DFT results

zinc blende AlP (space group F-43m, cubic), biaxial ε∥ = +2%, (111) plane | vdW-DF2 | cell volume per atom 22.7 Å³ per atom
rock salt AgCl | DFT-PBEsol | cell volume per atom 20.3 Å³ per atom; vs experiment: volume 21.33 Å³/atom (diffraction)
KBaF3 (space group Pm-3m, cubic) | PET-MAD-S 1.6 (machine-learned potential) | cell volume per atom 20.2 Å³ per atom
TiRuO4 (space group P2_1/c, monoclinic), biaxial ε∥ = +2%, (010) plane | DFT-PBE | cell volume per atom 10.0 Å³ per atom
Nd3Ni2Si3 (space group Cmcm, orthorhombic) | DFT-PBE | cell volume per atom 20.2 Å³ per atom
Fe3Co2Mn7 (space group P-4m2, tetragonal) | DFT-PBEsol | cell volume per atom 10.1 Å³ per atom
Ta3VO10 (space group Pm, monoclinic), biaxial ε∥ = -0.75%, (100) plane | DFT-r2SCAN | cell volume per atom 13.2 Å³ per atom
Gd4GeSb7 (space group P1, triclinic) | PBE+U | cell volume per atom 27.7 Å³ per atom
WSi2C3 (space group P3m1) | PET-MAD-S 1.6 (machine-learned potential) | cell volume per atom 11.1 Å³ per atom
MgZnGe2O6 (space group R3, rhombohedral), +2.4% axial strain in the [11-20] direction | MACE-MPA-0 (machine-learned potential) | cell volume per atom 10.3 Å³ per atom
NbSi5C3Ge3 (space group P3m1) | DFT-PBE | cell volume per atom 14.9 Å³ per atom
In2O (space group Pn-3m, cubic) | WC | cell volume per atom 22.0 Å³ per atom
RuNiAl2 (space group Cmmm) | PET-MAD-S 1.6 (machine-learned potential) | cell volume per atom 12.6 Å³ per atom
Y2PdInSi4 (space group P4/mmm) | DFT-PBEsol | cell volume per atom 18.1 Å³ per atom
CaCdF4 (space group P4/mmm, tetragonal), biaxial ε∥ = +1.6%, (100) plane | DFT-PBE | cell volume per atom 14.0 Å³ per atom
beta-Si3N4 (space group P6_3/m, hexagonal), biaxial ε∥ = +0.5%, (0001) plane | GFN1-xTB (tight binding) | cell volume per atom 11.4 Å³ per atom; vs experiment: unstrained Si3N4 (P63/m): volume 10.42 Å³/atom (diffraction)
Ba3Ti2ZrO9 (space group Cmmm, orthorhombic) | DFT-r2SCAN | cell volume per atom 13.5 Å³ per atom
LiPdGa2 (space group Fm-3m, cubic) | MS2 | cell volume per atom 14.1 Å³ per atom; vs experiment: volume 13.87 Å³/atom (diffraction)
TaNb2N3 (space group Pmn2_1, orthorhombic) | DFT-PBE | cell volume per atom 10.9 Å³ per atom
In3GaAs2Sb2 (space group P-4m2, tetragonal), biaxial ε∥ = +1.5%, (001) plane | PET-OMAD-S (machine-learned potential) | cell volume per atom 30.2 Å³ per atom
Ni3Cu3Sn2 (space group R-3m, rhombohedral) | MACE-MPA-0 (machine-learned potential) | cell volume per atom 13.7 Å³ per atom
Sb (space group Im-3m) | DFT-PBE | cell volume per atom 27.1 Å³ per atom; vs experiment: Sb (R-3m): volume 29.96 Å³/atom (4 K, diffraction)
tausonite (SrTiO3) | PET-OMat-S (machine-learned potential) | cell volume per atom 12.3 Å³ per atom; vs experiment: volume 11.85 Å³/atom (diffraction)
ReRu3 (space group P6_3/mmc, hexagonal), biaxial ε∥ = +1.5%, (10-10) plane | DFT-PBEsol | cell volume per atom 13.9 Å³ per atom